First-principles data

revPBE gives CdHfO$_3$ (cadmium hafnate) (C2/m, No. 12) a volume per atom of 15 Å³/atom.
Stillinger-Weber (force field) predicts that CdZn$_2$S$_2$Se (Imm2, No. 44) has a volume per atom of 22 Å³/atom.
RPBE gives CoAu (P4/mmm, No. 123) a volume per atom of 15 Å³/atom.
PBE+D3(BJ) predicts that HfZrN$_2$I$_2$ (R3m, No. 160) has a volume per atom of 20 Å³/atom.
GGA-PBEsol gives YScAl$_2$N$_4$ (Pmm2, No. 25) a volume per atom of 11 Å³/atom.
GGA-PBE gives Nb3W5 (Im-3m) a volume per atom of 17 Å³/atom.
r²SCAN predicts that Sn3SiGe4 (R3) has a volume per atom of 25 Å³/atom.
PBE+D3(BJ) predicts that WSeTe (P6$_3$mc, No. 186) has a volume per atom of 22 Å³/atom.
GGA-PBE gives Tl6TaNbS4Se4 (Cmm2) a volume per atom of 31 Å³/atom.
PBE+D3(BJ) gives defect stannite zinc indium selenide a volume per atom of 27 Å³/atom. Measurements on ZnIn2Se4 (I-4) find a volume of 26.60 Å³/atom (diffraction).
GGA-PBE predicts that In (indium) (R$\bar{3}$m, No. 166) has a volume per atom of 28 Å³/atom. Experimentally, In (I4/mmm) has a volume of 25.49 Å³/atom (diffraction).
rVV10 predicts that SnPb$_3$O$_4$ (I4mm, No. 107) has a volume per atom of 20 Å³/atom.
SevenNet-l3i5 (machine-learned potential) gives TiVO$_4$ (Pc, No. 7) a volume per atom of 11 Å³/atom.
rSCAN predicts that antifluorite lithium sulphide (Fm$\bar{3}$m, No. 225) has a volume per atom of 15 Å³/atom. Experiment gives Li2S (Fm-3m) a volume of 15.62 Å³/atom (diffraction).
DFT-LDA gives W$_2$S$_5$O (I4/mmm, No. 139) a volume per atom of 22 Å³/atom.
GGA-PBE predicts that wurtzite cadmium sulphide has a volume per atom of 26 Å³/atom. Measurements on it find a volume of 25.12 Å³/atom (diffraction).
GGA-PBEsol predicts that Sc2GaAlN4 (P4/mmm) has a volume per atom of 10 Å³/atom.
MACE-MPA-0 (machine-learned potential) predicts that MgSn$_2$O$_5$ (Cmcm, No. 63) has a volume per atom of 13 Å³/atom.
MACE-MPA-0 (machine-learned potential) predicts that α-lead(IV) oxide has a volume per atom of 14 Å³/atom. Experiment gives PbO2 (Pbcn) a volume of 13.49 Å³/atom (diffraction).
PET-OMAD-S (machine-learned potential) gives LiBaB$_3$S$_6$ (Cc, No. 9) a volume per atom of 22 Å³/atom. Measurements on it find a volume of 22.00 Å³/atom (diffraction).
r²SCAN gives zincblende indium(III) antimonide (F$\bar{4}$3m, No. 216) a volume per atom of 35 Å³/atom. Measurements on InSb (F-43m) find a volume of 34.12 Å³/atom (diffraction).
SevenNet-0 (machine-learned potential) gives Al$_3$P$_2$As (Imm2, No. 44) a volume per atom of 22 Å³/atom.
r²SCAN+rVV10 predicts that YScGaAl$_3$N$_6$ (C2, No. 5) has a volume per atom of 10 Å³/atom.
PET-OMat-S (machine-learned potential) gives Ga3Al2P2As3 (Imm2) a volume per atom of 22 Å³/atom.